| Compound | Space group | Case | Functional | Remark | Result | measured |
|---|---|---|---|---|---|---|
| BGeLiO4 | I-4 | - | PET-OMAD-S (machine-learned potential) | - | average κL at room temperature 16.95 W m-1 K-1; lattice thermal conductivity perpendicular to the c axis at room temperature 17.00 W m-1 K-1; κL,c(300 K) 16.86 W m-1 K-1; mean phonon thermal conductivity κph at room temperature, excluding phonon-isotope scattering 17.61 W m-1 K-1 | - |
| AlSb | F-43m | - | PET-MAD-S 1.6+D3(BJ) (machine-learned potential) | - | average κL at room temperature 42.64 W m-1 K-1; mean phonon thermal conductivity κph at room temperature, excluding phonon-isotope scattering 43.59 W m-1 K-1 | thermal conductivity = 0.6 W/(cm K) (298 K, lattice part) |
| TlBiS2 (thallium bismuth sulfide) | R-3m | - | PET-MAD-S 1.6 (machine-learned potential) | - | average κL at room temperature 1.035 W m-1 K-1; lattice thermal conductivity perpendicular to the c axis at room temperature 1.133 W m-1 K-1; κL,c(300 K) 0.838 W m-1 K-1; mean phonon thermal conductivity κph at room temperature, excluding phonon-isotope scattering 1.035 W m-1 K-1 | thermal conductivity = 0.875 W/(m K) (300 K) |
| half-Heusler NiSbSc | - | - | PET-OMat-S (machine-learned potential) | - | average κL at room temperature 12.45 W m-1 K-1; mean phonon thermal conductivity κph at room temperature, excluding phonon-isotope scattering 12.83 W m-1 K-1 | thermal conductivity = 8.1 W/(m K) (295 K, measured total) |
| half-Heusler LiPZn | - | uniaxial [111] strain of -2.25% | PET-OMAD-S (machine-learned potential) | - | average κL at room temperature 9.454 W m-1 K-1; lattice thermal conductivity perpendicular to the c axis at room temperature 9.285 W m-1 K-1; κL,c(300 K) 9.793 W m-1 K-1; mean phonon thermal conductivity κph at room temperature, excluding phonon-isotope scattering 9.658 W m-1 K-1 | - |
| rosiaite (O6PbSb2) | - | - | PET-OMat-S (machine-learned potential) | - | average κL at room temperature 4.652 W m-1 K-1; lattice thermal conductivity perpendicular to the c axis at room temperature 5.947 W m-1 K-1; κL,c(300 K) 2.063 W m-1 K-1; mean phonon thermal conductivity κph at room temperature, excluding phonon-isotope scattering 4.676 W m-1 K-1 | - |
| BGaP2 | P3m1 | biaxially strained by +1.2% in the (0001) plane | PET-OMat-S (machine-learned potential) | - | average κL at room temperature 36.72 W m-1 K-1; lattice thermal conductivity perpendicular to the c axis at room temperature 37.26 W m-1 K-1; κL,c(300 K) 35.63 W m-1 K-1; mean phonon thermal conductivity κph at room temperature, excluding phonon-isotope scattering 38.67 W m-1 K-1 | - |
| LiF (lithium fluoride) | - | at 12 GPa | PBEsol | - | average κL at room temperature 37.74 W m-1 K-1; mean phonon thermal conductivity κph at room temperature, excluding phonon-isotope scattering 38.42 W m-1 K-1 | LiF (Fm-3m) at ambient pressure: thermal conductivity = 14.09 W/(m K) (300 K) |
| 6H-CSi | P6_3mc | initial symmetry P63mc, configuration 2 | PBEsol | doubtful: the k-mesh, or the interpolation on it, may be too coarse | average κL at room temperature 365.9 W m-1 K-1; κL,c(300 K) 267.2 W m-1 K-1; mean phonon thermal conductivity κph at room temperature, excluding phonon-isotope scattering 412.2 W m-1 K-1 | thermal conductivity = 4.9 W/(cm K) (6H, 293 K, doping 1e17 cm-3), thermal conductivity = 273 W/(m K) (6H, single crystal, along c, 300 K, semi-insulating) |
| alpha-quartz O2Si | - | uniaxial [0001] strain of +1.2% | PET-MAD-S 1.6 (machine-learned potential) | - | average κL at room temperature 6.099 W m-1 K-1; lattice thermal conductivity perpendicular to the c axis at room temperature 4.688 W m-1 K-1; κL,c(300 K) 8.921 W m-1 K-1; mean phonon thermal conductivity κph at room temperature, excluding phonon-isotope scattering 6.112 W m-1 K-1 | unstrained O2Si (quartz, P3121): thermal conductivity = 7.6 W/(m K) (293 K), thermal conductivity = 7.24 W/(m K) (single crystal, in the basal plane, 273 K), thermal conductivity = 12.6 W/(m K) (single crystal, along c, 298 K) |
| zincblende BP | - | uniaxial [111] strain of +0.5% | PET-OMAD-S (machine-learned potential) | - | average κL at room temperature 446.4 W m-1 K-1; lattice thermal conductivity perpendicular to the c axis at room temperature 444.5 W m-1 K-1; κL,c(300 K) 450.2 W m-1 K-1; mean phonon thermal conductivity κph at room temperature, excluding phonon-isotope scattering 494.4 W m-1 K-1 | unstrained BP (F-43m): thermal conductivity = 490 W/(m K) (295 K, time-domain thermoreflectance), thermal conductivity = 350 W/(m K) (300 K); unstrained BP (zincblende, F-43m): thermal conductivity = 4.6 W/(cm K) |
| B6P | R-3m | - | PET-OMat-S (machine-learned potential) | - | average κL at room temperature 181.4 W m-1 K-1; lattice thermal conductivity perpendicular to the c axis at room temperature 189.4 W m-1 K-1; κL,c(300 K) 165.5 W m-1 K-1; mean phonon thermal conductivity κph at room temperature, excluding phonon-isotope scattering 204.8 W m-1 K-1 | thermal conductivity = 38 W/(m K) (boron carbide type, polycrystal, 300 K), thermal conductivity = 38 W/(m K) (polycrystal, 298 K, impure oligocrystalline sample) |
| Al2AsP | P-4m2 | 1 + 1 superlattice | PET-OMat-S+D3(BJ) (machine-learned potential) | - | average κL at room temperature 53.92 W m-1 K-1; lattice thermal conductivity perpendicular to the c axis at room temperature 56.39 W m-1 K-1; κL,c(300 K) 48.98 W m-1 K-1; mean phonon thermal conductivity κph at room temperature, excluding phonon-isotope scattering 53.92 W m-1 K-1 | - |
| NaLi2Bi | Fm-3m | - | PET-OMat-S (machine-learned potential) | - | average κL at room temperature 1.708 W m-1 K-1; mean phonon thermal conductivity κph at room temperature, excluding phonon-isotope scattering 1.725 W m-1 K-1 | - |
| cubic BAs | F-43m | +3% biaxial strain in the (001) plane | PET-OMat-S+D3(BJ) (machine-learned potential) | - | average κL at room temperature 968.6 W m-1 K-1; lattice thermal conductivity perpendicular to the c axis at room temperature 989.0 W m-1 K-1; κL,c(300 K) 927.8 W m-1 K-1; mean phonon thermal conductivity κph at room temperature, excluding phonon-isotope scattering 1089 W m-1 K-1 | unstrained BAs (zincblende, F-43m): thermal conductivity = 1200 W/(m K) (single crystal, two-step CVT growth), thermal conductivity = 1180 W/(m K) (single crystal, 298 K, isotopically pure 11B, highest of many spots, time-domain thermoreflectance), thermal conductivity = 1300 W/(m K) (single crystal, 298 K, nearly defect-free) |
| Ga2AlAs3 | I-4m2 | - | PET-MAD-S 1.6 (machine-learned potential) | - | average κL at room temperature 32.78 W m-1 K-1; lattice thermal conductivity perpendicular to the c axis at room temperature 36.25 W m-1 K-1; κL,c(300 K) 25.83 W m-1 K-1; mean phonon thermal conductivity κph at room temperature, excluding phonon-isotope scattering 33.35 W m-1 K-1 | - |
| cristobalite-type AsBO4 | - | - | PET-OMat-S (machine-learned potential) | - | average κL at room temperature 43.75 W m-1 K-1; lattice thermal conductivity perpendicular to the c axis at room temperature 45.34 W m-1 K-1; κL,c(300 K) 40.58 W m-1 K-1; mean phonon thermal conductivity κph at room temperature, excluding phonon-isotope scattering 43.89 W m-1 K-1 | - |
| zincblende AlP | - | - | PET-OMAD-S+D3(BJ) (machine-learned potential) | - | average κL at room temperature 91.68 W m-1 K-1; mean phonon thermal conductivity κph at room temperature, excluding phonon-isotope scattering 91.68 W m-1 K-1 | thermal conductivity = 90 W/(m K) (zincblende, 298 K) |
| cubic diamond (C) | - | at 12 GPa | PET-OMat-S (machine-learned potential) | - | average κL at room temperature 2478 W m-1 K-1; mean phonon thermal conductivity κph at room temperature, excluding phonon-isotope scattering 3449 W m-1 K-1 | C (diamond, Fd-3m) at ambient pressure: thermal conductivity = 2000 W/(m K) (type I) |
| SrMg2As2 (strontium magnesium arsenide) | P-3m1 | - | PET-OMAD-S (machine-learned potential) | - | average κL at room temperature 6.419 W m-1 K-1; lattice thermal conductivity perpendicular to the c axis at room temperature 6.451 W m-1 K-1; κL,c(300 K) 6.353 W m-1 K-1; mean phonon thermal conductivity κph at room temperature, excluding phonon-isotope scattering 6.481 W m-1 K-1 | - |
| In2AlN3 (indium aluminum nitride) | Imm2 | - | PET-OMat-S (machine-learned potential) | - | average κL at room temperature 59.38 W m-1 K-1; mean phonon thermal conductivity κph at room temperature, excluding phonon-isotope scattering 59.97 W m-1 K-1 | - |
| rhombohedral BaTiO3 | R3m | +3% uniaxial strain along [0001] | PET-MAD-S 1.6 (machine-learned potential) | - | average κL at room temperature 8.905 W m-1 K-1; lattice thermal conductivity perpendicular to the c axis at room temperature 9.539 W m-1 K-1; κL,c(300 K) 7.638 W m-1 K-1; mean phonon thermal conductivity κph at room temperature, excluding phonon-isotope scattering 8.950 W m-1 K-1 | unstrained BaTiO3 (P4mm): thermal conductivity = 6.2 W/(m K) (300 K), thermal conductivity = 5.5 W/(m K) (in the basal plane, 300 K, steady state), thermal conductivity = 2.6 W/(m K) (single crystal, along c, 295 K, frequency-domain thermoreflectance) |
| BaHgO2 (barium mercury oxide) | R-3m | - | PET-OMat-S (machine-learned potential) | - | average κL at room temperature 5.322 W m-1 K-1; lattice thermal conductivity perpendicular to the c axis at room temperature 4.379 W m-1 K-1; κL,c(300 K) 7.207 W m-1 K-1; mean phonon thermal conductivity κph at room temperature, excluding phonon-isotope scattering 5.345 W m-1 K-1 | - |
| InAl3As4 (indium aluminum arsenide) | P-43m | - | PET-MAD-S 1.6 (machine-learned potential) | - | average κL at room temperature 28.17 W m-1 K-1; mean phonon thermal conductivity κph at room temperature, excluding phonon-isotope scattering 28.24 W m-1 K-1 | - |